{"compound": "beta-HfB2O5", "method": "LAK", "G (polycrystalline average) [GPa]": 147, "tensile modulus (isotropic) [GPa]": 365, "ν_iso": 0.246, "elastic stiffness constant C11 [GPa]": 422, "elastic stiffness constant C12 [GPa]": 144, "elastic stiffness constant C13 [GPa]": 109}
{"compound": "LaB6", "space_group": "Pm-3m", "method": "r²SCAN+rVV10", "G (polycrystalline average) [GPa]": 141, "tensile modulus (isotropic) [GPa]": 337, "ν_iso": 0.192, "elastic stiffness constant C11 [GPa]": 498, "elastic stiffness constant C12 [GPa]": 25.2, "elastic stiffness constant C13 [GPa]": 25.2, "experimental value": "Young's modulus 400 GPa, Poisson's ratio 0.2, C11 474 GPa (single crystal, 200 K, ultrasonic), C12 18 GPa (single crystal, 200 K, ultrasonic)"}
{"compound": "rhombohedral tetraboron carbide", "method": "r²SCAN0", "G (polycrystalline average) [GPa]": 198, "tensile modulus (isotropic) [GPa]": 467, "ν_iso": 0.180, "elastic stiffness constant C11 [GPa]": 545, "elastic stiffness constant C12 [GPa]": 117, "elastic stiffness constant C13 [GPa]": 74.2, "experimental value": "shear modulus 195.7 GPa (rhombohedral boron carbide, ceramic, 300 K, resonant ultrasound spectroscopy), Young's modulus 450 GPa, Poisson's ratio 0.17 (ceramic, density 2.52 g/cm3)"}
{"compound": "iodargyrite (silver monoiodide)", "method": "r²SCAN+rVV10", "G (polycrystalline average) [GPa]": 3.98, "tensile modulus (isotropic) [GPa]": 11.5, "ν_iso": 0.440, "elastic stiffness constant C11 [GPa]": 37.1, "elastic stiffness constant C12 [GPa]": 30.0, "elastic stiffness constant C13 [GPa]": 28.0, "experimental value": "shear modulus 4.4 GPa (β), Young's modulus 12 GPa (β), Poisson's ratio 0.413 (wurtzite, 298 K, Hill average of measured single-crystal constants, ultrasonic pulse), C11 29.3 GPa (wurtzite, 298 K), C12 21.3 GPa (β, single crystal, 298 K, constant electric field), C13 19.6 GPa (β, single crystal, 298 K, constant electric field)"}